First-principles data

| compound | symmetry | case | theory | remark | result | expt. |
|---|---|---|---|---|---|---|
| Sc3AlN4 (scandium aluminum nitride) | I4/mmm | +1% biaxial strain in the (001) plane | PBEsol | - | out-of-plane strain ε⊥ for the (001) orientation -0.570 % | - |
| SnGeO4 | Cmmm | at 7.5 GPa | r2SCAN+rVV10 | - | lowest ω_opt(Γ) (< 0 if imaginary) 97.43 cm-1 | - |
| h-BN | P63/mmc | -1.5% uniaxial strain along [1-100] | HSE06 | - | theoretical minimum vertical band gap 4.874 eV | BN (hexagonal (h-BN), P63/mmc): smallest direct gap 6.4 eV (film, 300 K, photocurrent spectroscopy) |
| BeZn2SSe2 | P3m1 | - | PET-OMat-S (machine-learned potential) | - | lowest ω_opt(Γ) (< 0 if imaginary) 50.56 cm-1 | - |
| WReSe2Te2 | P-6m2 | - | LDA (VWN) | - | DOS within ~0.2 eV of EF 0.471 states/eV per atom; maximum local spin moment 0.000 μB | - |
| MoSiC2 | P3m1 | +3% biaxial strain in the (11-20) plane | PBEsol | - | volume per atom 11.8 Å^3/atom | - |
| Mn2SnTiO6 (manganese tin titanium oxide) | R3 | - | SevenNet-0 (machine-learned potential) | - | lowest ω_opt(Γ) (< 0 if imaginary) 126.7 cm-1 | - |
| LiCuPbN2 (lithium copper lead nitride) | P-4m2 | at 8 GPa | SevenNet-l3i5 (machine-learned potential) | - | volume per atom 12.6 Å^3/atom | - |
| Sc2FeAlO6 | C2/m | - | PBE | doubtful: it includes the strain energy of another functional's geometry | heat of formation -2.40 eV atom⁻¹ | - |
| Cu-Ga-Al compound CuGaAl | Fmmm | -1.5% biaxial strain in the (001) plane | SevenNet-l3i5 (machine-learned potential) | doubtful: it relaxed to a cell whose proportions differ from the given one's by over 8% | energy relative to the unstrained structure 2.562 meV atom⁻¹; mean in-plane stress σ∥ (positive = tensile) -1.850 GPa | - |
| ScInO3 (scandium indium oxide) | P63/mmc | at 1.5 GPa | PBEsol | - | volume per atom 12.7 Å^3/atom | - |
| Ge2Sc2S2Te3 | Cm | at 1.5 GPa | r2SCAN | - | longest Sc bond length in the first coordination shell 2.988 Å; (V − V0)/V0 -3.368 % | - |